Task: estimate the HSE06 result for monoclinic Ag$_{2}$In$_{2}$TeS$_{3}$ (C2).
Answer: calculated lowest direct bandgap 1.30 eV and calculated E$_{g}$ (with SOC) 1.26 eV

Q: What does HSE06 give for orthorhombic Ag$_{2}$ZnIn$_{2}$S$_{5}$ (C222$_{1}$)?
A: The calculated lowest direct bandgap is 1.73 eV.

Task: estimate the HSE06 result for tetragonal Rb$_{4}$SiS$_{4}$ (P4$_{2}$/nmc).
Answer: calculated lowest direct bandgap 3.85 eV

Q: What does r2SCAN+rVV10 give for monoclinic NaGaP (C2/m)?
A: The calculated lowest direct bandgap is 1.21 eV.

Q: What does r2SCAN0 give for ZrSiO4 (I41/amd)?
A: The calculated lowest direct bandgap is 8.03 eV, the calculated E$_{g}$ (with SOC) is 7.73 eV and the mass density is 4.71 g/cm³.
When ZrSiO4 (I41/amd) is measured, the band gap is 7.1 eV (estimate from synchrotron-excited luminescence spectra) and the density is 4.68 g/cm³ (zircon (high)).

Q: What does r2SCAN give for 2H-silver indium oxide (P6$_{3}$/mmc)?
A: The calculated lowest direct bandgap is 1.50 eV.
Experiment gives AgInO2 (3-layer polytype, R-3m) a smallest direct gap of 3.0 eV (powder, diffuse reflectance).

Task: estimate the HSE06 result for RbNdTe2 (R-3m) (remark: 4f levels left out).
Answer: calculated lowest direct bandgap 2.69 eV and calculated E$_{g}$ (with SOC) 1.61 eV

Q: What does HSE06 give for In2SiTe4 (I-4)?
A: The calculated lowest direct bandgap is 1.26 eV.